DFT results

Formula & Space group & System & measured & Functional & Remark & Result \\
\hline
Ge3Si3N8 & Pm & neutral Ge vacancy (site 1 of 3), 28-atom cell, from the pure elements & - & RPBE & doubtful: it includes the strain energy of another functional's geometry & formation energy 7.5 eV \\
SnSb$_{2}$Te$_{4}$ & R$\bar{3}$m & - & volume = 31.94 Å³/atom (diffraction) & rev-vdW-DF2 & - & volume 33 Å³/atom \\
TiW3Fe8 & P3m1 & - & - & EAM (force field) & - & elastic constant C44 84.79 GPa; highest zone-centre vibration of the computed cell 440.3 cm⁻¹ \\
ordered Sc$_{0.5}$Al$_{0.5}$N(11$\bar{2}$0) slab & R$\bar{3}$m & t$_{film}$ = 4.5 Å & - & DFT-LDA & - & ionization energy 3.9 eV \\